First-principles data

- GaAs, -1% [110] uniaxial strain: PET-OMat-S (machine-learned potential) volume 24 Å³ per atom [measured: unstrained GaAs (F-43m): volume = 22.59 Å³/atom (diffraction)]